Simulation summary

We ran PBE on YGa3Al2N6 [P3m1] and found that its crystal density is 4.880 g/cc, its mean nearest-neighbour distance is 1.965 Å, its lattice parameter a is 3.268 Å, its length of lattice vector c is 16.04 Å and its average Y-site bond length (4 nearest neighbors) is 2.179 Å.

We ran Tersoff (force field) on carborundum [P63mc] (biaxially strained by +0.5% in the (0001) plane) and found that its average volume per atom is 10.4 Å³/atom. As measured, unstrained SiC (R3m) has a volume of 10.35 Å³/atom (diffraction).

When magnesium metaniobate [P21212] is calculated with HSE06@PBE, the theoretical energy gap is 4.88 eV. Experiment gives MgNb2O6 (Pbcn) an optical gap of 4.2 eV (single crystal, 15 K, optical absorption edge).

When ordered Rb0.5K0.5CaF3 [Fm-3m] (+3% strain applied along the [001] axis) is calculated with r²SCAN+D4, the effective mass of electrons is 0.54 mₑ.